{"compound": "Ag2InBS4", "space_group": "I-4", "method": "DFT (PBEsol)", "computed band-gap energy [eV]": 1.0}
{"compound": "trigonal Ge5Si", "space_group": "P3m1", "system": "+1.6% uniaxial deformation along [0001], cell otherwise fixed", "method": "DFT (PBEsol)", "computed band-gap energy [eV]": 0.2}
{"compound": "rhombohedral Al4C3", "system": "+1% (10-10) biaxial strain", "method": "DD-r2SCANH", "computed band-gap energy [eV]": 2.3, "measured": "unstrained Al4C3 (R-3m): band gap = 2.3 eV (single crystal, optical absorption)"}
{"compound": "4H-ZnS", "system": "under uniaxial strain of -1.2% in the [11-20] direction", "method": "DFT-LDA", "computed band-gap energy [eV]": 2.4, "measured": "unstrained ZnS (4H, P63mc): band gap = 3.85 eV"}
{"compound": "orthorhombic La2NiZnSi2", "space_group": "Pmm2", "method": "HISS", "computed band-gap energy [eV]": 0.0}
{"compound": "hexagonal LiO", "space_group": "P-6m2", "method": "DFT-LDA", "computed band-gap energy [eV]": 1.6, "measured": "LiO (P63/mmc): optical gap = 3.0 eV (powder, 295 K, UV/Vis diffuse reflectance)"}
{"compound": "trigonal Pt3S2Se4", "space_group": "P3m1", "method": "rVV10", "computed band-gap energy [eV]": 0.0}
{"compound": "monoclinic Mg2Sn2Se3Te", "space_group": "Cm", "system": "-1% (100) biaxial strain", "method": "HSE06 hybrid DFT", "computed band-gap energy [eV]": 0.7}
{"compound": "cubic BaMg3Se4", "space_group": "Pm-3m", "method": "HSE06 hybrid DFT", "computed band-gap energy [eV]": 1.5}
{"compound": "monoclinic La2ScZrP4", "space_group": "P2/m", "method": "HSE06 hybrid DFT", "computed band-gap energy [eV]": 0.0}
{"compound": "tetragonal LaRh2B2N", "space_group": "I4/mmm", "method": "HSE06 hybrid DFT", "computed band-gap energy [eV]": 0.0}
{"compound": "monoclinic K3GeSe3", "space_group": "C2/m", "system": "-3.6% (010) biaxial strain", "method": "GW (G₀W₀@r2SCAN)", "computed band-gap energy [eV]": 3.8}